Q: What does PET-OMAD-S (machine-learned potential) give for SiSn (space group P6<sub>3</sub>mc, hexagonal)?
A: The isotropic shear modulus μ (Hill approximation) is 29.28 GPa, the polycrystalline Young's modulus (Hill) is 75.17 GPa, the energy relative to the Pmm2 phase is 7.47 meV/atom, the isotropic Poisson ratio (VRH) is 0.284, the Vickers hardness H<sub>V</sub> from an empirical formula is 4.421 GPa and the longitudinal wave speed c<sub>L</sub> in a polycrystal is 4.624 km/s.

Task: estimate the MACE-MPA-0 (machine-learned potential) result for Nd<sub>2</sub>CoO<sub>4</sub> (space group I4/mmm, tetragonal).
Answer: volume per atom 13.2 A^3/atom

Experiment gives unstrained AgZn (Pm-3m) a volume of 15.72 Å³/atom (diffraction).
Q: What does r²SCAN give for β′-AgZn (space group Pm-3m) (-1.5% biaxial strain in the (001) plane)?
A: The volume per atom is 15.5 A^3/atom.

Q: What does PET-OMAD-S+D3(BJ) (machine-learned potential) give for chalcopyrite magnesium silicon nitride (space group I-42d, tetragonal) (+3% axial strain in the [110] direction)?
A: The energy relative to the unstrained structure is 4.576 meV/atom and the longitudinal stress in uniaxial tension (+) or compression (−) is 4.574 GPa.

Measurements on unstrained Pt3Ag (Pm-3m) find a volume of 14.83 Å³/atom (diffraction).
Q: What does EAM (force field) give for Pt<sub>3</sub>Ag (space group Cmmm, orthorhombic) (-1% axial strain in the [001] direction)?
A: The volume per atom is 15.0 A^3/atom.

Q: What does PBE0 give for cubic potassium bismuthide (+2% axial strain in the [110] direction)?
A: The computed minimum direct band gap is 1.337 eV.

Q: What does PBE give for HoVPd (space group P-62m, hexagonal)?
A: The E<sub>f</sub> is -0.25 eV atom⁻¹.

In experiments on HfO2 (phase not stated), the formation enthalpy is -1120 kJ/mol (298 K).
Q: What does LDA give for orthorhombic-I HfO2 (space group Pbca) (remark: doubtful: it includes the strain energy of another functional's geometry)?
A: The E<sub>f</sub> is -4.04 eV atom⁻¹.